First-principles data

## cubic CsPbCl3 [Pm-3m]
PET-OMAD-S (machine-learned potential) results
cell volume per atom: 35 Å³/atom
measured: volume = 35.22 Å³/atom (diffraction)